DFT results

AuSbAs in P213 by PET-OMAD-S (machine-learned potential) → average volume per atom 22 Å3/atom
Hf2ZrSiO8 in Cmm2 by PBEsol → average volume per atom 11 Å3/atom
RbTmO2 in R-3m by OFR2 → average volume per atom 16 Å3/atom [measured: volume = 16.57 Å³/atom (diffraction)]
HfTiNbSn in P4mm by PET-MAD-S 1.6 (machine-learned potential) → average volume per atom 20 Å3/atom
Ir2Pd2CoNi3Si4 in Fmm2 by HSE06 → average volume per atom 12 Å3/atom
Zr3Ti3CoSeS in P-6 by r2SCAN+rVV10 → average volume per atom 17 Å3/atom
trirutile zinc tantalate, +1% (100) biaxial strain by PBEsol → average volume per atom 12 Å3/atom [measured: unstrained ZnTa2O6 (Pbcn): volume = 11.32 Å³/atom (diffraction)]
VMnFeGa in F-43m, +1.2% uniaxial strain along [111] by rVV10 → average volume per atom 12 Å3/atom
NbCu2CoAl2 in Pmma by LDA → average volume per atom 13 Å3/atom
Mn6SiGeC2 in I-42m, +2% (001) biaxial strain by PBEsol (remark: doubtful) → average volume per atom 11 Å3/atom
Ba4Ti3Se10 in I4/mmm by PBEsol → average volume per atom 26 Å3/atom
Ta5WCo4 in P4/mmm by HSE06 → average volume per atom 14 Å3/atom
MgSc2ZrO6 in R3 by AM05 → average volume per atom 12 Å3/atom
VTe2 in P63mc by rev-vdW-DF2 → average volume per atom 25 Å3/atom [measured: VTe2 (C2/m): volume = 24.47 Å³/atom (diffraction)]
C4Cl3CoO4Si in R3, -1.5% [11-20] uniaxial strain by CHGNet 0.3.0+D3(BJ) (machine-learned potential) → average volume per atom 19 Å3/atom
In5SbS4Te5 in P3m1 by r2SCAN+D3(BJ) → average volume per atom 27 Å3/atom